{"compound": "Rb2ZnSiH6", "space_group": "#166", "method": "r2SCAN meta-GGA", "total magnetic moment per atom [Bohr magnetons per atom]": 0.00}
{"compound": "pyrite-type osmium(IV) sulfide", "space_group": "#205", "method": "r2SCAN meta-GGA", "atomic volume [Å3/atom]": 14.9, "measured": "volume 14.79 Å³/atom (diffraction)"}
{"compound": "Ta2Nb3V2B4C4", "space_group": "#71", "method": "r2SCAN meta-GGA", "energy relative to the most stable decomposition products [meV atom⁻¹]": -16, "electronic density of states at the Fermi level N(EF) [per eV per atom]": 0.19}
{"compound": "Co45Pt15N8", "space_group": "#164", "method": "r2SCAN meta-GGA", "max. atomic moment [Bohr magnetons]": 2.03, "magnetization [T]": 1.37, "magnitude of the spin polarization at the Fermi level [%]": 65, "energy of the lowest non-ferromagnetic order relative to the ferromagnetic state [meV per magnetic atom]": 10}